ZrSi2 (space group Cmcm) was studied in PBEsol, where its lattice constant a equals 3.673 Å, its lattice constant b equals 14.57 Å, its unit-cell parameter c equals 3.659 Å, its volumetric mass density equals 5.001 g cm⁻³, its mean nearest-neighbour distance equals 2.566 Å and its shortest Si nearest-neighbour distance equals 2.411 Å. As measured, ZrSi2 (Cmcm) has a = 3.698, b = 14.761, c = 3.665 Å (X-ray powder diffraction, on the paper's own axes) and a density of 4.9 g/cm³ (300 K). Within r2SCAN+D3(BJ), mercurous tellurite (space group #28) is found to have a lattice constant a of 11.28 Å, a lattice constant b of 5.875 Å, a volumetric mass density of 8.122 g cm⁻³ and a mean nearest-neighbour distance of 1.988 Å. Experimentally, Hg2TeO3 (Pma2) has a = 10.576, b = 5.958, c = 3.749 Å (diffraction, on the paper's own axes) and a density of 8.12 g/cm³ (magnolite, X-ray). Within PBEsol, Ni₂Fe₃ (space group #12) (-0.75% uniaxial strain along [001]) is found to have a lattice constant a of 11.52 Å, a lattice constant b of 3.967 Å, a unit-cell parameter c of 2.403 Å, a volumetric mass density of 8.720 g cm⁻³, a mean nearest-neighbour distance of 2.399 Å and a shortest Ni nearest-neighbour distance of 2.397 Å. Within PBEsol, TiNbBa₂O₆ (space group #123) (-2% biaxial strain in the (110) plane) is found to have a lattice constant a of 4.026 Å, a unit-cell parameter c of 7.905 Å, a volumetric mass density of 6.631 g cm⁻³, a mean nearest-neighbour distance of 2.148 Å, a shortest Ti nearest-neighbour distance of 1.967 Å and a d_max from Ti to its first coordination shell of 2.013 Å. Within PBE, CoAg2Cu5 (space group P3m1) is found to have a lattice constant a of 2.677 Å, a unit-cell parameter c of 17.38 Å, a volumetric mass density of 9.116 g cm⁻³, a mean nearest-neighbour distance of 2.581 Å, a shortest Co nearest-neighbour distance of 2.537 Å and a d_max from Co to its first coordination shell of 2.777 Å. Within r²SCAN, Ti₂ZrHfO₈ (space group #21) (-1% biaxial strain in the (100) plane) is found to have a lattice constant a of 5.571 Å, a lattice constant b of 10.01 Å, a unit-cell parameter c of 5.451 Å, a volumetric mass density of 5.389 g cm⁻³, a mean nearest-neighbour distance of 1.979 Å and a shortest Zr nearest-neighbour distance of 2.032 Å. Within PBE, ordered Sn₀.₂₅Si₀.₂₅Ge₀.₅ (space group #160) (-1.6% uniaxial strain along [0001]) is found to have a lattice constant a of 4.185 Å, a unit-cell parameter c of 20.20 Å, a volumetric mass density of 4.748 g cm⁻³, a mean nearest-neighbour distance of 2.478 Å, a shortest Ge nearest-neighbour distance of 2.396 Å and a d_max from Ge to its first coordination shell of 2.661 Å. Pt₃Co₃Fe₂ (space group #115) (+0.8% biaxial strain in the (001) plane) was studied in PBE, where its lattice constant a equals 3.772 Å, its unit-cell parameter c equals 7.423 Å, its volumetric mass density equals 13.73 g cm⁻³, its mean nearest-neighbour distance equals 2.610 Å, its shortest Fe nearest-neighbour distance equals 2.590 Å and its d_max from Fe to its first coordination shell equals 2.704 Å. Within PBEsol, GaIn₅NAs₅ (space group #8) (-1.5% uniaxial strain along [001]) is found to have a lattice constant a of 15.37 Å, a lattice constant b of 4.150 Å, a unit-cell parameter c of 9.592 Å, a volumetric mass density of 5.809 g cm⁻³, a mean nearest-neighbour distance of 2.417 Å and a shortest N nearest-neighbour distance of 1.978 Å. GaIn₃Te₂Se₂ (space group #22) was studied in r²SCAN, where its lattice constant a equals 7.025 Å, its lattice constant b equals 11.59 Å, its unit-cell parameter c equals 11.78 Å, its volumetric mass density equals 5.728 g cm⁻³, its mean nearest-neighbour distance equals 2.889 Å and its shortest In nearest-neighbour distance equals 2.628 Å. Within PBEsol, MoZrCN (space group #156) is found to have a lattice constant a of 3.024 Å, a unit-cell parameter c of 5.733 Å, a volumetric mass density of 7.799 g cm⁻³, a mean nearest-neighbour distance of 2.214 Å, a shortest Zr nearest-neighbour distance of 2.307 Å and a d_max from Zr to its first coordination shell of 2.355 Å. A sheet of NiFePBr (+0.8% uniaxial strain in its plane, at right angles to a shortest lattice vector) was studied in PBEsol, where its lattice constant a equals 3.462 Å, its lattice constant b equals 3.739 Å, its mean nearest-neighbour distance equals 2.196 Å, its vertical height h between the lowest and highest atoms equals 2.762 Å, its shortest Fe nearest-neighbour distance equals 2.151 Å and its d_max from Fe to its first coordination shell equals 2.562 Å. Within PBE, SnHfSr₂O₆ (space group #83) is found to have a lattice constant a of 5.762 Å, a unit-cell parameter c of 4.174 Å, a volumetric mass density of 6.812 g cm⁻³ and a mean nearest-neighbour distance of 2.193 Å. SnHf₂GeO₈ (space group #71) (at 7.5 GPa) was studied in PBEsol, where its lattice constant a equals 6.204 Å, its lattice constant b equals 6.582 Å, its unit-cell parameter c equals 6.628 Å, its volumetric mass density equals 8.298 g cm⁻³, its mean nearest-neighbour distance equals 1.951 Å and its shortest Sn nearest-neighbour distance equals 1.987 Å. Within r²SCAN, famatinite-type Cu₃AsSe₄ (-1% biaxial strain in the (001) plane) is found to have a lattice constant a of 5.510 Å, a unit-cell parameter c of 11.20 Å, a volumetric mass density of 5.680 g cm⁻³, a mean nearest-neighbour distance of 2.388 Å, a shortest Cu nearest-neighbour distance of 2.376 Å and a d_max from Cu to its first coordination shell of 2.397 Å. In experiments on unstrained Cu3AsSe4 (I-42m), the density is 5.61 g/cm³. In experiments on unstrained Cu3AsSe4 (tetragonal, sphalerite-like, I-42m), a = 5.57, c = 10.957 Å. SnGeSi₆O₁₆ (space group #5) (+2% biaxial strain in the (010) plane) was studied in PBEsol, where its lattice constant a equals 16.18 Å, its lattice constant b equals 7.131 Å, its unit-cell parameter c equals 7.301 Å, its volumetric mass density equals 2.713 g cm⁻³, its mean nearest-neighbour distance equals 1.651 Å and its shortest O nearest-neighbour distance equals 1.628 Å.